How well do first-principles methods describe K2Mn2(SO4)3 (P213)?

Volume: lab: 13.59 Å³/atom (diffraction) | calculated: r2SCAN+U+rVV10 13.4 Å³/atom; r2SCAN+U 13.74 Å³/atom
Density: lab: 3.02 g/cm³ (manganolangbeinite); 3.057 g/cm³ (langbeinite type, X-ray density); 3.017 g/cm³ (langbeinite type, 289 K, flotation); 3.06 g/cm³ (manganolangbeinite) | calculated: r2SCAN+U 3.03 g/cm³; r2SCAN+U+rVV10 3.11 g/cm³